First-principles data

[r²SCAN+rVV10] claudetite (As2O3): average volume per atom = 15 A^3/atom; vs experiment: volume = 16.34 Å³/atom (298 K, diffraction)
[r²SCAN+U+rVV10] RbGe2VCl8 (space group No. 2): average volume per atom = 26 A^3/atom